Calculated properties

Within DFT (r2SCAN), Rb3AgPdO4 in C2/m is found to have a computed energy gap of 0.43 eV.
Within DFT (PBEsol), RuPdAs4 in Fdd2 is found to have a computed energy gap of 0.29 eV.
NaLuS2 in R-3m was studied in hybrid DFT (HSE06), where its computed energy gap equals 3.28 eV.
KC2N2 in Immm was studied in HSE06+D3, where its computed energy gap equals 1.27 eV.
Na2GeTeO6 in R3 was studied in hybrid DFT (HSE06), where its computed energy gap equals 5.04 eV.
Within hybrid DFT (HSE06), SrMg2In2N4 in Cm is found to have a computed energy gap of 1.68 eV.
Zr2H2O3 in R-3m was studied in hybrid DFT (HSE06), where its computed energy gap equals 3.96 eV.
HgIn2S4 in R3m was studied in hybrid DFT (HSE06), where its computed energy gap equals 0.00 eV. Experiment gives HgIn2S4 (Fd-3m) a band gap of 1.64 eV (300 K, optical transmission).
Within hybrid DFT (HSE06), Na3NbS4 in I-43m is found to have a computed energy gap of 2.70 eV.
Hg3As2O6 in P312 was studied in hybrid DFT (HSE06), where its computed energy gap equals 0.00 eV.
CaPt2Si2 in I4/mmm was studied in DFT (PBEsol), where its computed energy gap equals 0.00 eV.
Within DFT (r2SCAN), copper aluminum ditelluride in I-42d is found to have a computed energy gap of 1.65 eV. In experiments on it, the band gap is 2.06 eV (chalcopyrite, 300 K).
bismuth telluride in P-3m1 was studied in hybrid DFT (HSE06), where its computed energy gap equals 1.03 eV. When Bi2Te3 (trigonal, R-3m) is measured, the band gap is 0.13 eV.
Within DFT (r2SCAN), SmMgCuAs2 in P63mc (remark: 4f levels left out) is found to have a computed energy gap of 0.09 eV.
Within hybrid DFT (HSE06), Li2MgTeBr2 in Cmc21 is found to have a computed energy gap of 3.38 eV.
Within hybrid DFT (HSE06), HfS2 in R-3m is found to have a computed energy gap of 2.09 eV. Measurements on HfS2 (P-3m1) find a band gap of 1.7 eV.